Computed values

| Compound | Symmetry | System | Theory | Remark | Result | lab value |
|---|---|---|---|---|---|---|
| La4Al2O | I4/mmm | +3.6% shear strain between [110] and [001] | DFT (PBEsol) | - | DOS near E_F (about ±0.2 eV) 0.966 states/eV per atom; total energy per atom referenced to zero strain 0.391 meV atom⁻¹; τ_shear 0.107 GPa | - |
| rutile F2Mg | P4_2/mnm, No. 136 | biaxial ε_∥ = +1%, (110) plane | r2SCAN meta-GGA | - | cell volume per atom 11.0 Å³/atom | unstrained F2Mg (P42/mnm): volume 10.87 Å³/atom (diffraction) |
| Cl2HfSe | R3m, No. 160 | - | DFT (PBEsol) | doubtful: the cell is unstable against strain in DFT | bulk modulus 81 GPa | - |
| manganese titanium chloride MnTiCl6 | R-3, No. 148 | - | DFT (PBEsol) | doubtful | hole conductivity effective mass (directional harmonic mean) 0.750 m_0 | - |
| Ge4PoSTe2 | Fmm2, No. 42 | - | vdW-DF-cx | - | cell volume per atom 26.8 Å³/atom | - |
| F3NS | Pnma, No. 62 | under an applied pressure of 4 GPa | HSE06+D3 | - | calculated lowest direct bandgap 6.423 eV | - |
| strontium phosphide SrP | C2/m, No. 12 | - | r2SCAN meta-GGA | - | a-axis length 15.38 angstrom; cell length b 4.484 angstrom; c-axis length 7.461 angstrom; calculated density 3.133 g cm⁻³; average nearest-neighbor distance 2.737 angstrom; β angle of the conventional unit cell 102.2 deg | - |
| lithium bismuth niobium oxide LiBi2NbO6 | R3, No. 146 | R3 site ordering, fraction of unlike pairs = 67% | HSE06 hybrid DFT | doubtful: a label or description may not fit the structure that was computed | calculated E_g 3.59 eV | - |
| SrZrFe4Ge4 | C2/m | - | DFT-LDA | - | DOS near E_F (about ±0.2 eV) 0.684 states/eV per atom; degree of spin polarisation around E_F -1.94 %; largest atomic spin magnetic moment 1.749 μ_B | - |
| B2 PdTi | - | - | HSE06 hybrid DFT | - | DOS near E_F (about ±0.2 eV) 0.918 states/eV per atom; avg. Fermi velocity v_F 5.240 10⁵ m/s | - |
| LiTaRhTl intermetallic | F-43m, No. 216 | - | DFT (PBEsol) | - | c44 87.96 GPa; Poisson's ratio (Hill) 0.330; longitudinal acoustic velocity (polycrystalline average) 4.278 km s⁻¹; transverse sound velocity v_t of the polycrystalline aggregate 2.158 km s⁻¹; θ_D^el 287.3 K | - |
| KNa2P | R3m | - | PET-MAD-S 1.6 (machine-learned potential) | - | shear modulus (VRH average) 10.18 GPa; E_VRH 25.23 GPa; c11 48.42 GPa; c12 14.08 GPa; c13 1.38 GPa; c33 26.04 GPa | - |
| Cu2SnP2 | P-3m1 | - | PET-MAD-S 1.6 (machine-learned potential) | - | lowest zone-centre optic mode frequency (negative when imaginary) 81.67 1/cm | - |
| strontium yttrium iron oxide SrYFe2O5 | P4/mmm, No. 123 | - | DFT-LDA | - | calculated E_g 0.00 eV | - |
| Cd3N2 | P-3m1 | - | r2SCAN meta-GGA | - | E_f 0.54 eV/atom | Cd3N2 (Sc2O3 type, Ia-3): formation enthalpy 38.6 kcal/mol (298 K) |
| MnNa2O6Te | R3, No. 146 | collinear AFM, moments changing sign from one (0001) plane to the next | r2SCAN meta-GGA | - | cell volume per atom 11.9 Å³/atom | - |
| RbTlCu2H4 | F-43m | on the lattice of RbKCu2H4 | r²SCAN-L | - | calculated lowest direct bandgap 1.597 eV | - |
| titanium gallium nitride Ti6Ga2N | Fm-3m, No. 225 | - | r2SCAN meta-GGA | - | cell volume per atom 14.8 Å³/atom | - |
| V3Pt4 intermetallic | I4/mmm, No. 139 | - | PET-OMAD-S (machine-learned potential) | - | c11 247.9 GPa; c12 290.4 GPa; c13 184.4 GPa; c33 390.4 GPa; c44 109.6 GPa | - |
| lead cadmium telluride PbCd2Te3 | P3m1, No. 156 | - | DFT (PBEsol) | doubtful | hole conductivity effective mass (directional harmonic mean) 0.765 m_0 | - |
| ordered Sn1.5Ge1.5C | R3m, No. 160 | - | DFT (PBEsol) | - | cell volume per atom 18.7 Å³/atom | - |
| ordered In0.25Ga0.75S | R3m, No. 160 | - | PET-OMAD-S+D3(BJ) (machine-learned potential) | - | lowest zone-centre optic mode frequency (negative when imaginary) 26.30 1/cm | - |
| Fe4ZnGa intermetallic | C2/m, No. 12 | ferromagnetic alignment | DFT-LDA | - | cell volume per atom 11.3 Å³/atom | - |
| In4P2BiSb | Pm | - | HSE06 hybrid DFT | - | calculated E_g 0.00 eV | - |